DFT results

Within DFT (PBEsol), Ba2H3NO6 in P-62m (+2% uniaxial strain along [0001]) is found to have a lattice constant a of 6.859 Å, a c of 3.833 Å, a density ρ of 4.122 g/cc, a mean NN distance of 1.373 Å, a shortest Ba–X distance (X in the first shell) of 2.777 Å and a distance from Ba to its farthest first-shell neighbor of 3.055 Å. As measured, unstrained Ba2H3NO6 (P-62m) has a = 6.907, c = 3.803 Å (150 K, diffraction).
HfWO4 in Pc, no. 7 (+0.5% biaxial strain in the (001) plane) was studied in DFT (PBE), where its lattice constant a equals 5.086 Å, its unit-cell parameter b equals 5.095 Å, its c equals 5.307 Å, its density ρ equals 10.54 g/cc, its mean NN distance equals 2.062 Å and its shortest W–X distance (X in the first shell) equals 1.994 Å.
FeNiB2 in Imma, no. 74 (+1.5% biaxial strain in the (001) plane) was studied in DFT (PBEsol), where its lattice constant a equals 2.949 Å, its unit-cell parameter b equals 2.987 Å, its c equals 14.36 Å, its density ρ equals 7.152 g/cc, its mean NN distance equals 1.929 Å and its shortest B–X distance (X in the first shell) equals 1.792 Å.
CdTiN2 in R-3m (-0.8% biaxial strain in the (0001) plane) was studied in DFT (PBEsol), where its lattice constant a equals 3.075 Å, its c equals 16.18 Å, its density ρ equals 7.079 g/cc, its mean NN distance equals 2.159 Å, its shortest N–X distance (X in the first shell) equals 2.079 Å and its distance from N to its farthest first-shell neighbor equals 2.079 Å.